DFT results

compound, space group, system, theory, atomic volume [Å^3/atom], observed
PdNi3Si4, No. 6, +2.4% strain applied along the [001] axis, SevenNet-l3i5 (machine-learned potential), 13.0, -
W2Mo2S7Se, No. 6, -1% strain applied along the [010] axis, PET-OMAD-S+D3(BJ) (machine-learned potential), 16.6, -
Mg6Zn2AlN, No. 123, -, PET-OMat-S (machine-learned potential), 21.6, -
TiSiC2, No. 186, -1.6% isotropic strain within the (11-20) plane, SCAN, 11.4, -
Ba3Au2, No. 148, +2% isotropic strain within the (0001) plane, CHGNet 0.3.0 (machine-learned potential), 40.2, -
yttrium niobate (YNbO4), No. 14, -, MACE-MPA-0 (machine-learned potential), 13.6, YNbO4 (C2/c): volume 12.36 Å³/atom (diffraction)
silica (SiO2), No. 180, +1.5% isotropic strain within the (10-10) plane, PBE+D3(BJ), 14.0, unstrained SiO2 (P6222): volume 13.23 Å³/atom (diffraction)
WSSe, No. 164, -, optB88-vdW, 19.9, -
CdSiAs2, P3m1, at 3 GPa, DFT-LDA, 22.7, -
Al2AsSb, P-4m2, -, PBE+D3(BJ), 25.8, -
Ta6NbC7, No. 71, +2% isotropic strain within the (010) plane, r2SCAN meta-GGA, 11.5, -
Zn4TeSSe2, No. 156, +2% isotropic strain within the (0001) plane, PET-OMAD-S (machine-learned potential), 23.6, -